Ti5In4Ga(110) (P4/mmm), 8.3 Å film by DFT-HSE06 -> calculated energy gap 0.00 eV
CuAsO2 (P-1) by sX-LDA -> calculated energy gap 2.60 eV
Pb4GeTe5 (I4), (100) surface, 15.0 Å film by DFT (LDA) -> calculated energy gap 0.92 eV
In3GaAs4(11-20) (P3m1), 6.3 Å film by r2SCAN+D4 -> calculated energy gap 1.25 eV [experiment: bulk In0.75Ga0.25As (alloy, F-43m): band gap 0.57 eV (12 K, band-to-band photoluminescence peak)]
CoNi3 (Imm2) by PBEsol+DMFT -> calculated energy gap 0.00 eV
HoAuPb (F-43m) by DFT-PBEsol -> calculated energy gap 0.00 eV
Nb2RhCo(110) (P4/mmm), 5.9 Å film by DFT-r2SCAN -> calculated energy gap 0.00 eV
FeIr2Ni(100) (I-4m2), 7.3 Å film by DFT-HSE06 -> calculated energy gap 0.00 eV
SrNiF6(11-20) (R-3m), 7.1 Å film by DFT-HSE06 -> calculated energy gap 4.23 eV
PbVAsO6(11-20) (P312), 7.5 Å film by DFT-HSE06 -> calculated energy gap 3.20 eV
MnNi3 (P63/mmc) by PBEsol+DMFT -> calculated energy gap 0.00 eV [experiment: MnNi3 (ordered fcc, Pm-3m): band gap 0 eV (metallic, no gap)]
ZrAu2Al2(100) (P4/nmm), 6.1 Å film by DFT-HSE06 -> calculated energy gap 0.00 eV